According to a learned potential (on structures that it relaxed and DFT didn't), CdNiPt3O8 [R-3m] (ion: Cu, by: interstitial, directions: 1) has a MLIP migration barrier of interstitial Cu along the lowest-energy path of 1.44 eV.
According to PBEsol, the Sm-Tc-Ga compound Sm₂Tc₃Ga [P6₃/mmc, hexagonal] has a shear modulus μ of 43 GPa and an elastic modulus of 117 GPa.
At the r2SCAN+rVV10 level, Ga4Se3S [P63mc] shows a volume of 23.8 A^3/atom.
At the r2SCAN level, the titanium iridium nitride Ti₄Ir₂N₃ [R-3m, rhombohedral] shows an E_f of -1.40 eV atom⁻¹.
According to r2SCAN, the (10-2) surface of Sc5Zr2Ta3Os10 [C2/m] has a γ_surf of 2.80 J/m².
According to PBEsol, the Li-Rh-Al compound LiRhAl₂ [Cmme, orthorhombic] has a volume of 13.5 A^3/atom. In the lab, LiRhAl2 (Fm-3m) shows a volume of 13.35 Å³/atom (diffraction).
At the r2SCAN level, Pt2Si [I4/mmm] shows a shear modulus μ of 76 GPa and an elastic modulus of 205 GPa.
At the r2SCAN level, CaTh(BO3)2 [R-3] shows a magnetic moment per atom of 0.00 Bohr magnetons per atom.